Compound, Symmetry, System, Method, Remark, Result, measured
V-W compound V2W, Fd-3m, "Mn_V, 1 in 16", PBEsol, -, substitution energy -0.14 eV, -
Cl2O2Pb2Sr, C2/m, "two-dimensional crystal, 1 layer", HSE06, -, mean electron effective mass 0.49 m_e, -
Co-Pd-Ni compound CoPdNi2, R3m, "(11-20) surface plane, 3.8 Å film", PBEsol, -, mean distance to the nearest neighbour 2.355 Å; distance between the film's outermost nuclei 2.739 Å; shortest distance between two atoms 2.155 Å, -
KH2CoPO5, Pmn21, "Ge substituting for P, 1 in 4", HSE06, -, net spin moment of the cell 13 μB, -
Ru-Co-Ni-Al compound Ru2CoNi2Al3, R3m, "(11-20) surface plane, 10.2 Å film", r2SCAN, -, mean distance to the nearest neighbour 2.476 Å; distance between the film's outermost nuclei 8.418 Å; shortest distance between two atoms 2.415 Å, -
AsGa2P, R-3m, "(11-20) surface plane, 9.8 Å film", HSE06, -, ionization energy 5.31 eV, -
Ir-Pt compound Ir3Pt, P4/mmm, "V_Pt (q = 0), 48-atom cell, Ir-rich", rev-vdW-DF2, doubtful: it includes the strain energy of another functional's geometry, formation energy 1.64 eV, -
TlPS3, Immm, "(110) surface, 15.4 Å film", HSE06, -, electron affinity 3.38 eV, -
Mg5S4Se, I4/mmm, "(1 0 0) surface plane, 3.7 Å film", LDA, -, ionization energy 5.19 eV, -
silver mercury iodide (Ag2HgI4), I-42m, "(1 0 1) surface plane, 5.7 Å film", PET-MAD-S 1.6 (machine-learned potential), -, surface energy 0.11 J/m2, -
Pd-Sn compound Pd2Sn, P-62m, -, HSE06, -, bulk modulus 146 GPa, -
SnTe3, P4/nmm, "(100) surface, 8.8 Å film", PBEsol, "doubtful: the cells may differ in a second way, such as a distortion that only some of them made, so their differences needn't come from the stated change", surface energy 0.32 J/m2, -
Co3Cu, -, "(11-20) film, about 7 Å thick ({110} on the underlying cubic axes), with Ag for the outermost Cu", PBEsol, -, mean distance to the nearest neighbour 2.375 Å; height between the outermost atoms 6.757 Å; distance from a replaced site to the nearest atom of the rest of the film 2.596 Å, -
Zr-W-Cr compound Zr2WCr3, R-3m, -, LDA, -, density of states within about 0.4 eV of the Fermi level 0.796 states/eV per atom, -
As3O16PSc2V2, Cm, -, PET-OMat-S (machine-learned potential), -, shear modulus (Hill average) 50.92 GPa; Young's modulus (Hill average) 127.2 GPa; highest zone-centre vibration of the computed cell 1048 cm⁻¹; energy of mixing from ScVP2O8 and ScVAs2O8 in the C2/m structure 5.273 meV/atom; Poisson's ratio (Hill average) 0.249; longitudinal speed of sound in a polycrystal 6.250 km/s, -
mercury zinc sulfide (HgZn7S8), Cm, "Cu_i (q = 0), 32-atom cell, from the pure elements", PBEsol, -, formation energy 2.10 eV, -
Fe-Pt-Ni compound Fe5Pt2Ni, Pbam, "V_Fe (q = 0) (site 3 of 3), 32-atom cell", BEEF-vdW, -, density of states within about 0.4 eV of the Fermi level 0.918 states/eV per atom; spin polarisation near the Fermi level -54.78 %; net spin moment of the cell 58.44 μB; largest spin moment on one atom 2.905 μB, -
zirconium gold germanide (Zr4AuGe), P4/mcc, -, HSEsol, -, density of states within about 0.4 eV of the Fermi level 0.702 states/eV per atom, -
Sc-Au-In compound Sc5Au4In, P4/mmm, -, PET-MAD-S 1.6 (machine-learned potential), -, shear modulus (Hill average) 35.47 GPa; Young's modulus (Hill average) 94.15 GPa; elastic constant C11 125.5 GPa; elastic constant C12 71.01 GPa; elastic constant C13 76.80 GPa; elastic constant C33 116.5 GPa, -
Zr2Ir6B, P4/mmm, "Sc substituting for Zr, 1 in 8", r2SCAN, -, substitution energy 0.08 eV, -
CdAt2, R-3m, "sheet, 1 layer", MGGAC, -, electron affinity 3.50 eV, -
Ru-Sn compound RuSn2, I4/mcm, -, LDA+SOC, -, volume 18.9 Å³/atom, volume 19.37 Å³/atom (diffraction)
GeSb2Te4, R3m, -, LDA, -, calculated widest gap near the Fermi level 0.313 eV; calculated gap between filled and empty levels 0.313 eV, -
Rh-Ni-In compound Rh4NiIn5, P4/mmm, "(1 1 0) surface plane, 4.4 Å film", HSE06, -, density of states within about 0.2 eV of the Fermi level 0.361 states/eV per atom, -
lead zinc sulfide (Pb3Zn2S5), C2/m, "(0 1 0) surface plane, 4.1 Å film", HSE06, -, surface energy 0.16 J/m2, -
Hf-Ti-Ir-Zn compound HfTiIr4Zn2, P4/mmm, "Ti_Ir (q = 0), 32-atom cell", vdW-DF-cx, -, density of states within about 0.4 eV of the Fermi level 0.364 states/eV per atom, -
francium copper fluoride (Fr2CuF5), P4/mmm, -, r2SCAN, -, lattice constant a 6.697 Å; lattice constant c 4.018 Å, -
calcium tin sulfide (CaSn2S5), P-1, "(0 1 0) surface plane, 12.8 Å film", vdW-DF, -, calculated band gap 0.87 eV, -
copper lead fluoride (CuPbF6), P-1, "Au_Cu, 1 in 4", r2SCAN, -, largest spin moment on one atom 0.798 μB, -
magnesium zinc oxide (MgZnO2), P4/nmm, "(1 0 0) surface plane, 9.0 Å film", r2SCAN, -, surface energy 2.06 J/m2, -
rubidium chromium hydride (Rb3CrH6), Fm-3m, "V_Rb (q = 0) (12-fold site), 40-atom cell", LDA, -, net spin moment of the cell 11 μB; largest spin moment on one atom 2.677 μB, -
PdHg, P213, "(110) surface, 11.0 Å film", HSE12, -, work function 4.40 eV, -